Computed values

DFT-HSE06 gives AlO3Ru (space group Pm-3m) (remark: not the ground state; doubtful) a magnetization M of 1.00 μB per atom.
rSCAN gives RuSbTi (space group F-43m) (fixed TiNiSb cell) a D(E) averaged from about 0.2 eV below to about 0.2 eV above E_F of 1.295 states/eV per atom and a mean carrier speed at the Fermi energy of 2.611 10⁵ m/s.
r2SCAN+D3(BJ) predicts that BiBrSe (space group Pnma) (remark: without LO-TO splitting) has a highest Γ-point phonon frequency of 192 1/cm. Experiment gives BiBrSe (Pnma) a highest zone-centre phonon of 180 cm⁻¹ (film, Raman).
DFT-PBEsol gives In2Ga3Al3N8 (space group Pm) (+1% biaxial strain in the (100) plane) a reciprocal of the direction-averaged inverse hole effective mass of 0.510 m_0, an energy relative to the unstrained structure of 2.131 meV per atom and an avg. in-plane stress (+ = tension) of 2.954 GPa.
PBE0@PBE predicts that BaBiCdF (space group P4/nmm) (-1% strain applied along the [001] axis) has a calculated E_g of 1.39 eV.
DFT-PBE predicts that AlGaO3 (space group R-3) (-0.75% (0001) biaxial strain) has an energy relative to the unstrained structure of 1.779 meV per atom and an avg. in-plane stress (+ = tension) of -3.733 GPa.
DFT-r2SCAN predicts that CoNiAu2Sn4 (space group C2/m) (-4.5% biaxial strain in the (001) plane) has a D(E) averaged from about 0.2 eV below to about 0.2 eV above E_F of 0.423 states/eV per atom, an energy relative to the unstrained structure of 39.58 meV per atom and an avg. in-plane stress (+ = tension) of -7.338 GPa.
DFT (LDA) gives Cu2GaO4Sc (space group P-3m1) a calculated E_g^dir of 1.550 eV.
DFT-PBE predicts that Ge2Si (space group P-3m1) has an E_f of 0.02 eV/atom.
PBE+U predicts that GeO3Sn (space group Amm2) has a reciprocal of the direction-averaged inverse hole effective mass of 1.971 m_0.
DFT-PBEsol predicts that CoCu2Sn (space group P-6m2) (remark: not the ground state) has an average volume per atom of 15.5 Å^3/atom.
DFT-PBE predicts that AlB2-type B2Mg (space group P6/mmm) has a D(E) averaged from about 0.2 eV below to about 0.2 eV above E_F of 0.235 states/eV per atom, a mean carrier speed at the Fermi energy of 8.336 10⁵ m/s, a direction-averaged ω_p of 7.045 eV, a basal-plane Drude plasma energy ħω_p of 7.165 eV, an ω_p ∥ c of 6.798 eV and an orientationally averaged ρλ figure of merit of 9.061 10⁻¹⁶ Ω m². Experimentally, it has a plasma energy of 6.3 eV (in the basal plane, 295 K, ellipsometry and reflectivity) and a plasma energy of 6.3 eV (roughly, along c, from the spectral weight below 1.7 eV, at room temperature, by ellipsometry and reflectivity, on a single crystal).
DFT-r2SCAN predicts that TaNbC2 (space group P-6m2) has an average volume per atom of 13.1 Å^3/atom.
DFT-PBEsol gives GaAl5As6 (space group Pm) an E_f of -0.41 eV/atom.
LAK gives bcc Fe (remark: doubtful) a polycrystalline longitudinal sound velocity of 5.721 km/s, a transverse acoustic velocity v_T in polycrystalline form of 3.008 km/s and an elastic Debye temperature θ_D of 430.5 K. When it is measured, the longitudinal speed of sound is 5900 m/s, or 5.9 km/s (298 K), the transverse speed of sound is 3240 m/s (298 K, Armco iron) and the Debye temperature is 470 K (α).
DFT-PBE gives AsGaSc2Ta2 (space group F222) (+0.8% (010) biaxial strain) (remark: doubtful) a D(E) averaged from about 0.2 eV below to about 0.2 eV above E_F of 0.382 states/eV per atom.